Simulation summary

Cl6IrKMg [P312, No. 149] by DD-r2SCANH => calculated E_gap 5.6 eV
CuMgSe4Zn2 [I-42m, No. 121], uniaxial [100] strain of +1% by PBEsol+DMFT => highest long-lived on-site d-electron moment in the paramagnetic (PM) phase 0.047 Bohr magnetons, largest instantaneous d-shell magnetic moment 0.412 Bohr magnetons, mass enhancement factor 1.016
Zn4Pb3SiAs8 [C2] by PET-OMAD-S (machine-learned potential) => mean atomic volume 25 Å^3/atom
Al4BaO7 [C2/c, No. 15], ε = +3.6% along [001], all other strain components zero by HSE06 => calculated Eg^dir 5.466 eV, uniaxial stress σ (positive in tension) 6.906 GPa
MgPb2Hg2Te5 [Imm2] by PET-OMat-S (machine-learned potential) => mean atomic volume 41 Å^3/atom
TiRuSi [Pnma], +1% uniaxial strain along [010] by GGA-PBEsol => energy relative to the unstrained structure 0.526 meV/atom, uniaxial stress σ (positive in tension) 1.201 GPa
Co9FePt2 [P3m1, No. 156], +3% isotropic strain within the (11-20) plane by GGA-PBEsol => mean atomic volume 12 Å^3/atom
F3H6NiO3 [R3m, No. 160] by GGA-PBEsol (remark: doubtful) => mean atomic volume 8 Å^3/atom
CaGe4LaRu4 [P4/mmm, No. 123] by HSE03 => mean atomic volume 18 Å^3/atom
cubic Ag3O4P, uniaxial [001] strain of -1.6% by WC (remark: doubtful: the gap is so narrow that the bands may be crossed or inverted) => calculated E_gap 0.1 eV
PdCuAu6 [I4/mmm] by PET-OMat-S (machine-learned potential) => formation energy from the elements -0.1 eV per atom
Co7Al [Fm-3m], +0.75% biaxial strain in the (001) plane by MEAM (force field) => energy relative to the unstrained structure 0.767 meV/atom, mean in-plane stress σ∥ (positive = tensile) 1.354 GPa
CoHfSi [Pnma, No. 62], +2.4% isotropic strain within the (001) plane by r²SCAN => electronic density of states near the Fermi level (within about 0.4 eV) 0.654 states/eV per atom, mean in-plane stress σ∥ (positive = tensile) 6.999 GPa
C2H3P [Cmc21, No. 36] by vdW-DF3-opt2 => mean atomic volume 13 Å^3/atom
Cd2HfN4Zr [P2/m, No. 10] by GGA-PBEsol => mean atomic volume 13 Å^3/atom
SrMg2Sb2O8 [P-3], on the lattice of SrMg2P2O8 by AM05 => calculated E_gap 2.6 eV
NiSn2U2Zn [P-6m2, No. 187], +1% isotropic strain within the (0001) plane by r²SCAN => mean atomic volume 20 Å^3/atom
Hf2IrSi2 [P4/mbm, No. 127] by PET-OMat-S (machine-learned potential) => incompressibility 178 GPa
Cr2B [Fddd], +4.5% uniaxial strain along [100] by HSE06 => mean atomic volume 9 Å^3/atom; vs observed: unstrained Cr2B (I4/mcm): volume 9.67 Å³/atom (diffraction)
CsNiO2 [Cmcm, No. 63], moments aligned ferromagnetically by r²SCAN => maximum atom-resolved spin moment 0.632 Bohr magnetons
LaLi2S4Y [I-4m2, No. 119] by GGA-PBEsol => elastic stiffness coefficient c33 55.14 GPa, elastic stiffness coefficient c44 22.60 GPa, Poisson's ratio (Hill) 0.275, longitudinal sound speed in the polycrystalline material 5.028 km s⁻¹, polycrystalline shear wave velocity 2.800 km s⁻¹, ΘD (elastic) 333.8 K
Al2Cu4Y3 [C2/m, No. 12] by GGA-PBEsol => formation energy from the elements -0.4 eV per atom
RuCuAl2 [P4/mmm] by BEEF-vdW => minimum optical phonon frequency ω_min at the Γ point (imaginary modes negative) 137.0 cm⁻¹
Co3Fe3MnPt [Pmm2, No. 25], +1.6% isotropic strain within the (010) plane by GGA-PBEsol => electronic density of states near the Fermi level (within about 0.2 eV) 0.877 states/eV per atom, spin polarisation near the Fermi level -9.08 %, maximum atom-resolved spin moment 2.772 Bohr magnetons, energy relative to the unstrained structure 6.800 meV/atom, mean in-plane stress σ∥ (positive = tensile) 5.693 GPa
ferroelectric perovskite CdO3Ti [Pna21, No. 33], (010) plane strained biaxially by -2.25%, remaining dimensions unchanged by GGA-PBEsol => nearest-neighbor distance averaged over all atoms 1.993 Å, minimum first-shell coordination distance d_min of Ti 1.934 Å, longest Ti–X distance (X = first-shell neighbor) 1.950 Å
Ti3Fe4In [P4/mmm] by r²SCAN => reflectance at 589 nm 55.22 %, refractive index n (λ = 589 nm) 4.864, extinction coefficient k at 589 nm 3.010, refractive index n (λ = 193 nm) 1.083, extinction coefficient k at 193 nm 2.304
Br6GaK [P1, No. 1] by HSE06 => calculated Eg^dir 3.455 eV
Ti5VAg8 [Cmmm], +1.2% biaxial strain in the (001) plane by GGA-PBEsol (remark: not the ground state) => mean atomic volume 17 Å^3/atom
BaNi3Si [P4/nmm, No. 129] by r²SCAN => electronic density of states near the Fermi level (within about 0.2 eV) 0.734 states/eV per atom, G_VRH 33.65 GPa, modulus of elasticity (Hill average) 89.98 GPa, elastic stiffness coefficient c11 108.7 GPa, elastic stiffness coefficient c12 80.66 GPa, elastic stiffness coefficient c13 76.36 GPa
AlGa3N4 [P3m1, No. 156] by GLLB-SC => directionally averaged hole effective mass (harmonic mean) 0.683 m_e
Al8CoPt2Ru5 [I4/mmm, No. 139], -1% isotropic strain within the (100) plane by CHGNet 0.3.0 (machine-learned potential) => mean atomic volume 13 Å^3/atom
AsBaFHg [P4/nmm, No. 129] by WC => mean atomic volume 22 Å^3/atom